Simulation summary

crystal & space group & theory & volume per atom [A^3/atom] & experimental value \\
\hline
Th2PI2 & P-3m1 & r2SCAN+D4 & 33.4 & - \\
barium manganate(V) & R-3m & r2SCAN+U & 15.6 & volume = 15.53 Å³/atom (295 K, diffraction) \\